- molybdenum cobalt arsenide (MoCoAs) (Pnma), (100) face: RPBE E_ad of H using RPBE -0.46 eV, DFT-RPBE OH adsorption energy -0.738 eV, difference in adsorption energy (H minus OH) calculated with the RPBE functional 0.28 eV
- rhenium iron silicide (Re₂FeSi) (Imm2): r²SCAN (remark: with spin-orbit coupling) signed distance to the hull of all other phases (positive above) 107 meV atom⁻¹
- indium vanadium oxide (InV₃O₉) (C2/c): HSE06 volume 17 Å³/atom
- Hf2TiN3 (P63mc), (0001) surface, sites: 2: RPA, on RPBE's structures ΔE_ads of CO at the RPA level -2.42 eV
- yttrium iron tungsten oxide (Y₁₆FeW₇O₄₈) (P1): r²SCAN shear modulus of elasticity 66 GPa, elastic modulus 171 GPa
- orthorhombic NaBF₄: r2SCAN+rVV10 volume 11 Å³/atom [expt.: volume = 12.11 Å³/atom (diffraction)]
- Pd5Pb2 (P4/mmm): r²SCAN calculated density 12.26 g/cm3, signed distance to the hull of all other phases (positive above) 54 meV atom⁻¹, E_coh per atom 3.99 eV per atom, total density of states (TDOS) at E_F 0.24 per eV per atom
- cesium gold silicide (Cs₃AuSi₄) (Pmmn): r²SCAN shear modulus of elasticity 11 GPa, elastic modulus 27 GPa
- Ag40PbSi7O32 (Cm): r2SCANh formation energy per atom -0.9 eV per atom
- cadmium zinc lead antimonide (CdZnPb₂Sb₄) (I4̄): r2SCAN+rVV10 formation energy per atom 0.0 eV per atom
- Zr3O3N2 (Cmcm): r2SCAN+rVV10 calculated density 5.09 g/cm3, signed distance to the hull of all other phases (positive above) 30 meV atom⁻¹, E_coh per atom 7.45 eV per atom
- yttrium nitride (Y₄N₃) (C2/m): r²SCAN calculated density 5.49 g/cm3, signed distance to the hull of all other phases (positive above) 33 meV atom⁻¹, E_coh per atom 6.05 eV per atom, total density of states (TDOS) at E_F 0.30 per eV per atom
- Sc₈SbSi₇O₂₈ (Cm): PBEsol formation energy per atom -3.1 eV per atom
- lanthanum magnesium iridium oxide (La₂MgIrO₆) (P2₁/c): r²SCAN formation energy per atom -2.8 eV per atom
- VBe₁₆Ge₁₅As₃₂ (P4̄): r2SCANh volume 20 Å³/atom
- iron silicide (Fe₁₃Si₃) (Pm3̄m): r²SCAN bulk elastic modulus 178 GPa